DFT results

1. Ta2TiVC4 (space group C2/m), -1.2% uniaxial strain along [010]: PW91 density of electronic states g(E) within roughly 0.2 eV on either side of the Fermi level 0.409 states/eV per atom
2. rhombohedral bismuth iron oxide (space group R3m), at 12 GPa: DFT-PBEsol V/N 10.7 Å3/atom [observed: BiFeO3 (R3c) at ambient pressure: volume 12.40 Å³/atom (10 K, diffraction)]
3. rhombohedral KBiTe2 (space group R-3m): DFT-PBE V/N 38.0 Å3/atom
4. orthorhombic ordered Ba0.5Ca0.5HfO3 (space group Pmm2): SevenNet-0 (machine-learned potential) lowest zone-centre optic mode frequency (negative when imaginary) 73.57 cm^-1
5. IrCuAl2 (space group P4mm): LDA (VWN) density of electronic states g(E) within roughly 0.2 eV on either side of the Fermi level 0.419 states/eV per atom, Fermi velocity averaged over the Fermi surface 4.175 10⁵ m/s
6. trigonal CoAgSn2 (space group P-3m1): MACE-MPA-0 (machine-learned potential) lowest zone-centre optic mode frequency (negative when imaginary) 95.46 cm^-1
7. monoclinic ordered Ta0.25Nb0.75As0.25P0.75 (space group Cm), +1% biaxial strain in the (001) plane: DFT-PBEsol V/N 16.1 Å3/atom
8. ScGaGeSiO7 (space group P1), -2% biaxial strain in the (001) plane: DFT-r2SCAN calculated electronic band gap 4.75 eV
9. orthorhombic Nb2RuIrO8 (space group Cmmm), +3% uniaxial strain along [010]: DFT-PBE unit-cell parameter a 6.611 angstrom, unit cell dimension b 6.873 angstrom, cell parameter along the c axis 6.187 angstrom, mass density 7.172 g/cm3, ⟨d_NN⟩ 2.022 angstrom, minimum first-shell distance around O 2.005 angstrom
10. monoclinic NiCu4 (space group C2/m), +3% biaxial strain in the (001) plane, other dimensions held: DFT-PBE ⟨d_NN⟩ 2.552 angstrom, minimum first-shell distance around Ni 2.546 angstrom, maximum first-shell Ni–neighbour separation r_max 2.627 angstrom
11. SrZn2 (space group Fd-3m): PET-MAD-S 1.6 (machine-learned potential) heat of formation -0.18 eV/atom
12. tetragonal HfTaO4 (space group P4/mmm): DFT-PBE density of electronic states g(E) within roughly 0.2 eV on either side of the Fermi level 0.729 states/eV per atom
13. 3R-gallium monoselenide, +2% biaxial strain in the (0001) plane: r²SCAN+D3(BJ) unit-cell parameter a 3.829 angstrom, mass density 4.920 g/cm3, ⟨d_NN⟩ 2.456 angstrom, minimum first-shell distance around Ga 2.433 angstrom, maximum first-shell Ga–neighbour separation r_max 2.479 angstrom [observed: unstrained GaSe (3-layer polytype, R3m): a = 3.755, c = 23.92 Å; unstrained GaSe (hexagonal, P63/mmc): density 5.03 g/cm³]
14. orthorhombic HfSn2GeO8 (space group Cmm2), -3% uniaxial strain along [100]: MACE-MPA-0 (machine-learned potential) V/N 11.6 Å3/atom
15. monoclinic GaVS2Se2 (space group P2/m), +5.4% shear strain between [010] and [100]: PBE+D3(BJ) magnetization M 0.06 μB/atom
16. hexagonal CuPb4P3 (space group P-6m2), at 1 GPa: PET-OMat-S (machine-learned potential) V/N 26.0 Å3/atom